According to PW91, La2Au4AgAl (R-3m) has a cell volume per atom of 22.1 Å³/atom.

In experiments on unstrained Ge (Fd-3m), the volume is 22.64 Å³/atom (298 K, diffraction). According to GFN1-xTB (tight binding), hexagonal-diamond germanium (+0.8% [11-20] uniaxial strain) has a cell volume per atom of 24.4 Å³/atom.

According to PET-OMat-S (machine-learned potential), MgPb5Se3Te3 (P3m1) has a cell volume per atom of 40.3 Å³/atom.

According to DFT-PBEsol, kesterite-type MgCu2SnS4 has a cell volume per atom of 20.3 Å³/atom.

At the MACE-MPA-0 (machine-learned potential) level, HfTiV2O8 (P2) (at 1.5 GPa) shows a cell volume per atom of 12.2 Å³/atom.

At the MACE-MPA-0 (machine-learned potential) level, NaLiB2O4 (I-4) (ordered I-4 structure with 100% unlike-atom pairs) shows a cell volume per atom of 8.2 Å³/atom.

Experimentally, Au (Fm-3m) has a volume of 16.96 Å³/atom (diffraction). According to DFT-PBE, gold has a cell volume per atom of 18.0 Å³/atom.

According to PBEsol+D3, Ge3SiO8 (C2/m) (-1.6% uniaxial strain along [100]) has a cell volume per atom of 9.1 Å³/atom.